When HfZrGe₂O₈ (I-4m2) is calculated with GGA-PBEsol, the cell volume per atom is 12 Å3/atom.

When GeBi₄Te₇ (P-3m1) is calculated with LDA, the theoretical direct gap E_g,dir is 0.353 eV. Experimentally, GeBi4Te7 (P-3m1) has a band gap of 0.21 eV (powder, temperature dependence of resistivity in the intrinsic region).

We ran LDA on BP (P-6m2) and found that its theoretical direct gap E_g,dir is 0.716 eV. Experimentally, BP (F-43m) has a smallest direct gap of 4.25 eV (film, photo- and electroreflectance).

We ran GGA-PBEsol on CSi₄ (R3m) and found that its mean density of states in a window of roughly ±0.2 eV centred on E_F is 0.165 states/eV per atom.

We ran GGA-PBEsol on zinc-blende CdTe (F-43m) (-3% biaxial strain in the (001) plane) and found that its E_strain is 8.646 meV per atom and its avg. in-plane stress (+ = tension) is -1.314 GPa.

When Zr₃Se₂S₄ (P-1) ((001) in-plane biaxial strain of -0.5%) is calculated with TASK, the directionally averaged hole effective mass (harmonic mean) is 0.805 m_0.

When wurtzite-stannite Cu₂MnGeS₄ (shear strain of +4.5% between the [001] and [100] directions) is calculated with TASK, the directionally averaged hole effective mass (harmonic mean) is 0.628 m_0 and the maximum spin magnetic moment on a single atom is 4.381 μB. In the lab, unstrained Cu2MnGeS4 (Pmn21) shows an ordered moment of 4.3 μB (for Mn, neutron diffraction).

When WMoS₄ (P-6m2) is calculated with LDA, the theoretical energy gap is 0.7 eV. As measured, WMoS4 (alloy, P63/mmc) has a band gap of 1.4 eV (photoluminescence at ambient conditions).

We ran GGA-PBEsol on HfZr₃O₈ (Cmmm) and found that its cell volume per atom is 11 Å3/atom.

When BeCd₂MgSe₄ (Pmm2) is calculated with PET-OMat-S (machine-learned potential), the softest optical mode frequency at q = 0 (negative if unstable) is 44.80 cm⁻¹.

We ran GGA-PBEsol on 4H-ZnS (P63mc) (+0.8% biaxial strain in the (0001) plane) and found that its theoretical direct gap E_g,dir is 2.079 eV. As measured, unstrained ZnS (4H, P63mc) has a band gap of 3.85 eV.

When In₄Ga₂As₃Sb₃ (P3m1) is calculated with GGA-PBEsol, the cell volume per atom is 30 Å3/atom.

We ran GGA-PBEsol on NbMnN (I-4m2) (fixed VMnN cell) and found that its theoretical energy gap is 0.0 eV.

When Cd2HgS3 (I-4m2) (-2% biaxial strain in the (001) plane) is calculated with r²SCAN, the a-axis lattice constant is 4.095 Å, the lattice parameter c is 18.18 Å, the crystal density is 5.681 g/cm^3, the average nearest-neighbor distance ⟨d_NN⟩ is 2.543 Å, the minimum first-shell coordination distance d_min of Cd is 2.538 Å and the first-shell Cd bond distance (max.) is 2.542 Å.

When AgMnAsS₃ (Cc) is calculated with GGA-PBE (remark: not the ground state; doubtful), the CBM effective mass is 1.73 m_0.

We ran GGA-PBE on InGaMgO4 (R3m) and found that its formation energy from the elements is -1.9 eV/atom.

When HfZr₂TiSi₄ (Pm) (-1% axial strain in the [001] direction) is calculated with GGA-PBE, the theoretical energy gap is 0.0 eV.

When BaSrRu2O6 (Fm-3m) is calculated with HSE06, the theoretical energy gap is 0.0 eV.

When a 2D form of InB₂N₃ (uniaxial strain of +3% in the sheet plane, transverse to the shortest primitive vector) is calculated with LAK, the electron affinity is 1.9 eV.

We ran r²SCAN on B2 CoFe ((001) in-plane biaxial strain of -2.4%) and found that its mean density of states in a window of roughly ±0.2 eV centred on E_F is 0.377 states/eV per atom, its average Fermi velocity is 6.299 10⁵ m/s, its spin polarisation near the Fermi level is -32.37 % and its maximum spin magnetic moment on a single atom is 3.003 μB. Experiment gives unstrained CoFe (ordered CsCl type, Pm-3m) an ordered moment of 3.05 μB (for Fe, approximate).

We ran rSCAN on WAl (P-6m2) (fixed TiAl cell) and found that its mean density of states in a window of roughly ±0.2 eV centred on E_F is 0.570 states/eV per atom and its average Fermi velocity is 6.541 10⁵ m/s.

We ran GGA-PBE on AuCu3-type ScGa₃ (fixed ScAl₃ cell) and found that its mean density of states in a window of roughly ±0.2 eV centred on E_F is 0.463 states/eV per atom, its average Fermi velocity is 5.949 10⁵ m/s, its directionally averaged bare plasma frequency is 6.960 eV and its bulk resistivity × MFP, directional mean is 8.785 10⁻¹⁶ Ω m².

When KNaZn2F6 (Fm-3m) is calculated with HSE06@PBE, the theoretical energy gap is 5.9 eV.

We ran rev-vdW-DF2 on Al₃Nb₃N₈ (Pm) and found that its directionally averaged hole effective mass (harmonic mean) is 1.267 m_0.

When a 2D form of TaS₂ (tantalum disulfide) is calculated with r²SCAN, the mean density of states in a window of roughly ±0.2 eV centred on E_F is 0.731 states/eV per atom and the average in-plane Young's modulus Y_2D is 112.2 N/m.

When PbTi₂SnO₆ (P4/mmm) (under an applied pressure of 1.5 GPa) is calculated with GGA-PBEsol (remark: doubtful), the CBM effective mass is 0.64 m_0.

When InGa₂AlP₄ (P-4m2) (uniaxially strained by +4.5% along [001], zero transverse strain) is calculated with GGA-PBEsol (remark: doubtful), the relative permittivity ε_r (electronic contribution, averaged over directions) is 10.74 and the mean long-wavelength refractive index is 3.277.

When NaFeSn₂O₆ (C2/c) ((001) in-plane biaxial strain of -1.6%) is calculated with LAK (remark: not the ground state), the maximum spin magnetic moment on a single atom is 4.157 μB.

We ran GGA-PBEsol on Sr₃Nb₂TiO₉ (P-3m1) and found that its formation energy from the elements is -3.1 eV/atom.

We ran GGA-PBEsol on Ti₃Se₄ (C2/m) (shear strain of +1.5% between the [001] and [010] directions) and found that its mean density of states in a window of roughly ±0.2 eV centred on E_F is 0.840 states/eV per atom, its maximum spin magnetic moment on a single atom is 0.000 μB, its E_strain is 0.662 meV per atom and its shear component of the stress tensor is 0.759 GPa.

When NiBr₂ (nickel bromide) (P-3m1) (under an applied pressure of 3 GPa) is calculated with LDA, the cell volume per atom is 20 Å3/atom. As measured, NiBr2 (R-3m) at ambient pressure has a volume of 24.21 Å³/atom (diffraction).

When rutile tin dioxide ((001) in-plane biaxial strain of +1%) is calculated with PET-MAD-S 1.6 (machine-learned potential), the softest optical mode frequency at q = 0 (negative if unstable) is 113.2 cm⁻¹.